Calculated properties

| Crystal | Symmetry | System | Method | Remark | Result | experiment |
|---|---|---|---|---|---|---|
| orthorhombic bismuth selenide bromide | Pnma, No. 62 | - | rev-vdW-DF2 | doubtful: it relaxed to a cell whose proportions differ from the given one's by over 8% | formation energy -0.67 eV/atom | - |
| rutile GeO2 | P42/mnm | (001) surface, 4.3 Å film | PBEsol | - | ionization potential 6.91 eV | - |
| InGaAlAs$_{3}$ | - | (100) film, about 8 Å thick ({100} on the underlying tetragonal axes) | PBEsol | - | lattice constant a 4.116 Å; lattice constant b 17.44 Å; mean distance to the nearest neighbour 2.477 Å; height between the outermost atoms 6.780 Å | - |
| Hf$_{2}$ZrSnSe$_{8}$ | - | sheet | PBE | - | work function 5.64 eV | - |
| tetragonal WGeSi | I4mm, No. 107 | neutral Ge antisite on the Si site (GeSi), under -1% of biaxial strain in the (001) plane, 27-atom cell, from the pure elements | PET-MAD-S 1.6 (machine-learned potential) | - | formation energy 0.65 eV | - |
| zincite (zinc monoxide) | - | - | rigid-ion Morse (force field) | - | volume 11.6 Å³/atom | volume = 11.80 Å³/atom (diffraction) |
| monoclinic Ti$_{5}$MoN$_{6}$ | C2/m, No. 12 | - | r2SCAN | - | density of states within about 0.4 eV of the Fermi level 0.432 states/eV per atom | - |
| orthorhombic Zn$_{3}$SeTe$_{2}$ | Imm2, No. 44 | (100)-oriented surface, 6.3 Å film | HSE06@PBE | - | ionization potential 5.89 eV | - |
| rhombohedral GeSb$_{2}$Se$_{4}$ | R3m, No. 160 | - | AM05 | doubtful: the gap is so narrow that the bands may be inverted | hole mass (harmonic mean over directions) 0.175 m_e | - |
| orthorhombic lead titanium oxide | Cmm2, No. 35 | P dopant on an O site (PO) (2-fold site), under -2.4% of biaxial strain in the (110) plane, 1 in 24 | PBE | - | net spin moment of the cell 1 μB; largest spin moment on one atom 0.291 μB | - |
| MgAl$_{5}$ | - | (010) film, about 7 Å thick ({110} on the underlying cubic axes), with Si for the outermost Al | PBEsol | - | work function 3.92 eV | - |
| In3Se2S | Cm | sheet, 1 layer | PBE+D3(BJ) | - | electron affinity 4.37 eV | - |
| FeGeNi4O8 | F-43m | - | PBE | not the ground state; doubtful | density of states within about 0.4 eV of the Fermi level 0.510 states/eV per atom; largest spin moment on one atom 3.693 μB; energy of mixing from FeNi2O4 and GeNi2O4 in the Fd-3m structure 2.452 meV/atom | - |
| rhombohedral Hf$_{2}$TaWC$_{3}$ | R3m, No. 160 | Nb dopant on a Ta site (NbTa), 1 in 4 | r2SCAN | doubtful: it includes the strain energy of another functional's geometry | substitution energy 0.32 eV | - |
| InGa$_{2}$Te$_{3}$ | - | sheet | PBEsol | - | formation energy -0.29 eV/atom | - |
| Si2Se3S | Cm | - | PBE+D3(BJ) | - | formation energy -0.46 eV/atom | - |
| orthorhombic ordered GeS$_{0.5}$Se$_{0.5}$ | Pmc2$_{1}$, No. 26 | sheet, 1 layer | rev-vdW-DF2 | - | hole mass (harmonic mean over directions) 0.285 m_e | - |
| orthorhombic Si$_{3}$GeSn$_{2}$ | Imm2, No. 44 | (010)-oriented surface, 8.3 Å film, hydrogen-capped | r2SCAN | - | ionization potential 4.55 eV | - |
| monoclinic ordered Al$_{0.25}$In$_{0.25}$Ga$_{0.5}$As | Pm, No. 6 | - | PBE | doubtful: it includes the strain energy of another functional's geometry | energy of mixing from InGaAs2 and AlGaAs2 in the R3m structure 5.053 meV/atom | - |
| ordered MoS$_{1.5}$Se$_{0.5}$ | - | sheet | r2SCAN | - | electron affinity 4.28 eV | - |
| monoclinic ordered Mg$_{0.5}$Cd$_{0.5}$Se$_{0.75}$S$_{0.25}$ | Cm, No. 8 | - | PBEsol | - | mean distance from S to its 4 nearest neighbours 2.522 Å; mean distance from Se to its 4 nearest neighbours 2.591 Å | - |
| hexagonal ruthenium tribromide | P6$_{3}$/mcm, No. 193 | Cl dopant on a Br site (ClBr), 1 in 18 | rev-vdW-DF2 | - | substitution energy -0.20 eV | - |
| hexagonal Li$_{2}$AgP | P6$_{3}$/mmc, No. 194 | (0001)-oriented surface, 11.5 Å film | PET-OMAD-S (machine-learned potential) | - | surface energy 0.44 J/m2 | - |
| rhombohedral ordered In$_{0.5}$Ga$_{0.5}$P$_{0.5}$Sb$_{0.5}$ | R3m, No. 160 | (11$\bar{2}$0)-oriented surface, 6.4 Å film | PBEsol | - | surface energy 0.63 J/m2 | - |
| YGaO3 | R32 | - | revPBE | - | formation energy -2.42 eV/atom | - |
| HfZr3N4 | P-6m2 | (11-20) surface, 6.3 Å film | vdW-DF | - | work function 3.21 eV | - |
| PdNiSi2 | P21 | (100) surface, 13.6 Å film | WC | doubtful: it includes the strain energy of another functional's geometry | surface energy 1.30 J/m2 | - |
| LiC6 | P6/mmm | (10-10) surface, 3.7 Å film | PBEsol | - | mean distance to the nearest neighbour 1.467 Å; distance between the film's outermost nuclei 2.356 Å; shortest distance between two atoms 1.288 Å | - |
| osbornite (titanium(III) nitride) | - | (001)-oriented surface, 16.8 Å film | MEAM (force field) | - | surface energy 1.77 J/m2 | - |
| tetragonal ordered W$_{0.75}$Mo$_{0.25}$O$_{3}$ | P4, No. 75 | Ta dopant on a W site (TaW) (site 1 of 3), 1 in 6 | PBEsol | - | lattice constant a 5.329 Å; lattice constant c 7.905 Å; mean distance from the doped site to its 5 nearest neighbours 1.923 Å; change in volume per atom 3.872 % | - |
| orthorhombic ordered Sn$_{0.5}$Si$_{0.25}$Ge$_{0.25}$ | Imm2, No. 44 | - | HSE06 | doubtful: it includes the strain energy of another functional's geometry | energy of mixing from SnGe and SnSi in the Imm2 structure 4.930 meV/atom | - |
| rh-indium sesquioxide | - | (10$\bar{1}$1)-oriented surface, 4.6 Å film | PBE | - | calculated band gap 1.04 eV | bulk In2O3 (corundum type, R-3c): band gap = 3.0 eV (approximate) |